Calculated properties

Q: What does DFT (PBE) give for P substituting for Sb in HgSb2O6 (P-31m) (1 in 6)?
A: The lattice parameter along the a axis is 5.243 Å, the c lattice constant is 5.033 Å, the average distance from the dopant site to its 6 nearest neighbors is 1.751 Å and the ΔV/V (per-atom volumes) is -4.250 %.

Q: What does DFT (PBE) give for the barite-type KO4Cl(001) surface (slab thickness = 3.7 Å)?
A: The E_vac − E_CBM is 1.86 eV.

Task: estimate the DFT (PBE) result for rock-salt CeS.
Answer: mean atomic volume 23.0 Å³ per atom
As measured, it has a volume of 24.11 Å³/atom (diffraction).

Q: What does DFT (PBEsol) give for the point defect Sb_Sn (next to 5 S and 1 Se) in a sheet of Sn2S3Se (1/12 substitution)?
A: The E_vac − EF is 5.64 eV.

Task: estimate the DFT (PBEsol) result for Ga3Sc2AlN6 (P31m).
Answer: lattice parameter along the a axis 5.708 Å, c lattice constant 5.145 Å, mass per unit volume 4.690 g cm⁻³, ⟨dNN⟩ 1.943 Å and closest atom–atom distance 1.868 Å

Q: What does RPBE+D3 give for the SrIn2(10-11) surface (P63/mmc, No. 194) (slab thickness = 7.6 Å)?
A: The average DOS within approximately ±0.2 eV of the Fermi level is 0.803 states/eV per atom.

Q: What does DFT (PBE) give for Pb substituting for In in InGa2AlO6 (R3) (1 in 4)?
A: The substitutional energy is 2.56 eV.

Task: estimate the PBE+D3(BJ) result for MgSiO3 (C2/m, No. 12).
Answer: theoretical direct band gap 4.967 eV
When MgSiO3 (enstatite, Pbca) is measured, the band gap is 8.8 eV (300 K, normal-incidence specular reflectance).